Mg7(HPO4)4(PO4)2 (P-1): theory against experiment

### Volume
| source | value | notes |
|---|---|---|
| r2SCAN | 10.15 Å³/atom | calculated |
| lab | 10.16 Å³/atom | 296 K, diffraction |